v2-sregTM predicts that L12 PtFe$_{3}$ (+4.5% uniaxial strain along [110], other dimensions held) has a mean Fermi speed of 3.165 10⁵ m/s, a spin polarization near the Fermi level of -69.00 % and a largest local magnetic moment (spin contribution) of 2.898 μB. In experiments on unstrained PtFe3 (Pm-3m), the ordered moment is 2.7 μB (for Fe). MN12-L gives ScCuSeTe [No. 160] (on the lattice of CuGaSeTe) (remark: doubtful) a mean Fermi speed of 1.789 10⁵ m/s. WC gives SnHf$_{2}$ [No. 139] (+1.5% biaxial strain in the (001) plane) a mean Fermi speed of 3.351 10⁵ m/s. r2SCAN meta-GGA predicts that hafnium(III) nitride [No. 194] (-0.75% uniaxial strain along [0001]) (remark: doubtful) has a mean Fermi speed of 5.130 10⁵ m/s. DFT-LDA gives RhSc$_{2}$Mg [No. 123] (remark: doubtful) a mean Fermi speed of 2.902 10⁵ m/s. r²SCAN+SOC predicts that ScPo [P63/mmc] (remark: doubtful) has a mean Fermi speed of 2.775 10⁵ m/s. HSE06 hybrid DFT gives L12 Pt$_{3}$Ti (+1% uniaxial strain along [001]) a mean Fermi speed of 3.602 10⁵ m/s, an E$_{strain}$ of 1.016 meV atom⁻¹ and a longitudinal stress in uniaxial tension (+) or compression (−) of 2.311 GPa. DFT-LDA predicts that L12 Rh$_{3}$Ti (+1.2% biaxial strain in the (110) plane) has a mean Fermi speed of 3.851 10⁵ m/s. DFT (PBEsol) gives In$_{2}$NiCo [No. 156] (on the lattice of AgNiIn2) (remark: doubtful) a mean Fermi speed of 1.885 10⁵ m/s. DFT (PBEsol) gives RhSrBaGe [No. 160] (-3% biaxial strain in the (0001) plane, other dimensions held) (remark: doubtful) a mean Fermi speed of 2.303 10⁵ m/s. HSE06 hybrid DFT predicts that SnAuCuAg [No. 47] (remark: doubtful) has a mean Fermi speed of 12.87 10⁵ m/s. DFT-LDA gives MnCd2 [P4/mmm] (on the lattice of MnAl2) (remark: doubtful) a mean Fermi speed of 3.287 10⁵ m/s. HSE06 hybrid DFT predicts that CoScC$_{2}$ [No. 38] (remark: doubtful) has a mean Fermi speed of 3.086 10⁵ m/s. r2SCAN meta-GGA predicts that bcc indium metal (remark: doubtful) has a mean Fermi speed of 15.99 10⁵ m/s. DFT (PBEsol) predicts that PdEu [No. 63] has a mean Fermi speed of 0.369 10⁵ m/s, a spin polarization near the Fermi level of 95.74 % and a largest local magnetic moment (spin contribution) of 6.516 μB. DFT-LDA predicts that In$_{2}$ZnAg [No. 166] (+2.4% biaxial strain in the (0001) plane) (remark: doubtful) has a mean Fermi speed of 9.633 10⁵ m/s. WC predicts that molybdenum diphosphide [No. 191] (remark: doubtful) has a mean Fermi speed of 5.545 10⁵ m/s. PBEsol+SOC predicts that Cu3Au-type SnNi$_{3}$ (+1% biaxial strain in the (001) plane) has a mean Fermi speed of 1.445 10⁵ m/s. DFT-LDA gives VPd3 [Pm-3m] (remark: doubtful) a mean Fermi speed of 2.017 10⁵ m/s. DFT-LDA gives hcp elemental ruthenium (remark: doubtful) a mean Fermi speed of 6.473 10⁵ m/s. HSE06 hybrid DFT gives AlAu$_{2}$Mg [No. 225] (remark: doubtful) a mean Fermi speed of 16.14 10⁵ m/s. HSE06 hybrid DFT predicts that AuNiAg$_{2}$ [No. 123] has a mean Fermi speed of 7.114 10⁵ m/s. DFT (PBEsol) predicts that rhombohedral NaGaTe₂ (sodium gallium telluride) [R3̄m, rhombohedral] (fixed NaScTe₂ cell) has a mean Fermi speed of 3.690 10⁵ m/s. r2SCAN meta-GGA predicts that FeSc$_{2}$Mg [No. 123] (remark: doubtful) has a mean Fermi speed of 3.477 10⁵ m/s.